DFT results

We ran SevenNet-0 (machine-learned potential) on intermetallic Co₂Pt₂Ni₃Al₇ (P4/mmm) (-2% biaxial strain in the (001) plane) and found that its energy relative to the unstrained cell is 2.870 meV/atom and its mean in-plane stress, positive in tension is -1.883 GPa.

When hafnium nitride (P6₃/mmc) (started as P63/mmc) is calculated with SOGGA11, the volume is 11.6 Å³/atom. Experimentally, HfN (Fm-3m) has a volume of 11.53 Å³/atom (diffraction).